Compound  Space group  System  expt.  Method  Remark  Result
LaPd2As2  I4/mmm  (101) surface, ending in As over Pd  -  r2SCAN  -  specific surface energy 1.04 J/m²
NaPO3  P-1  interstitial Cu  -  r2SCAN with HSE06 band edges  -  number of singly occupied orbitals in the +2 charge state 1; number of singly occupied orbitals in the +1 charge state 0.00; number of singly occupied orbitals in the -1 charge state 0.00
Gd2Si0.75Ge0.25O5  No. 14  random substitutional alloy  -  r2SCAN  -  cell volume per atom 13.1 Å³/atom
ScGa7N8  Cm  -  -  r2SCAN  -  calculated bandgap 2.57 eV
spinel MgEr2Se4  -  Al(Mg)  -  HSE06  4f levels left out  trap level Et − Ev (+/0) 2.15 eV; trap depth Ec − Et (+/0) 0.03 eV
tetragonal rutile tin dioxide  -  Ga(Sn)–In(Sn)  -  HSE06  -  total magnetization for charge state q = -1 1 Bohr magnetons; total magnetization for charge state q = -2 0 Bohr magnetons
strontium hexaboride  No. 221  neutral V(Sr), Sr-rich limit  -  r2SCAN  -  formation energy 5.83 eV
InCoMn2  No. 44  (0 1 0) face, outermost layer InCoMn2, subsurface InCoMn2  -  r2SCAN  -  sphere-integrated magnetic moment of the topmost manganese atoms 4.01 Bohr magnetons; sphere-integrated magnetic moment of the topmost cobalt atoms 1.56 Bohr magnetons
AgScCr2O8·2H2O  No. 2  (0 0 1) face, outermost layer half a layer of Ag, subsurface O, from the bulk band edges  -  HSE06  -  EA 4.90 eV
Al2GaN3  No. 9  Si(Ga)  -  r2SCAN with HSE06 band edges  -  trap level Et − Ev (+/0) 4.49 eV; trap depth Ec − Et (+/0) 0.07 eV
Sr2BN2F  No. 62  (1 0 0) face, outermost layer Sr, subsurface F, from the bulk band edges  -  HSE06  -  valence band maximum below the vacuum level 3.46 eV
Mn5Si3-type Y5Si3  -  (10-10) face, outermost layer YSi, subsurface Y  Y5Si3 (P63/mcm): work function 3.5 eV  r2SCAN  -  vacuum work function 2.97 eV